Computed values

* FeCo3B2 (No. 42): PET-OMat-S (machine-learned potential) (remark: without LO-TO splitting) highest Γ-point phonon frequency 531 1/cm
* nickel niobate (No. 113): MACE-MPA-0 (machine-learned potential) (remark: without LO-TO splitting) highest Γ-point phonon frequency 827 1/cm; vs expt.: NiNb2O6 (columbite, orthorhombic, Pbcn): highest zone-centre phonon 882 cm⁻¹ (powder, 300 K, micro-Raman)
* SrMn3O4 (No. 123), at the lattice parameters of SrCu3O4: GGA-PBEsol N(E) within ~0.2 eV of EF 0.434 states/eV per atom, maximum local spin moment 3.214 μB
* C12H8AgN5O3 (No. 5): rVV10 formation energy per atom -0.05 eV atom⁻¹
* Sn2Pb3Si3 (Amm2), +1.5% biaxial strain in the (001) plane: AM05 (remark: doubtful: the k-mesh, or the interpolation on it, may be too coarse) N(E) within ~0.2 eV of EF 0.142 states/eV per atom
* ZrMnNi4Te6 (Pm): r²SCAN+rVV10 (remark: doubtful) magnetization M 0.12 μ_B/atom
* MgLu3Rh3Zn2 (No. 38): SCAN+rVV10 N(E) within ~0.2 eV of EF 0.469 states/eV per atom
* NbAg3 (No. 129): HSE N(E) within ~0.2 eV of EF 0.375 states/eV per atom
* Zn5HgSiO8 (No. 71): HSE calculated E_gap 1.42 eV
* MgZrCuRh (No. 111): HSEsol+SOC mean atomic volume 16.0 Å3/atom
* Ta2Ir2Zn (No. 127): SCAN N(E) within ~0.2 eV of EF 0.477 states/eV per atom
* W3Si5C8 (P3m1): r²SCAN formation energy per atom 0.12 eV atom⁻¹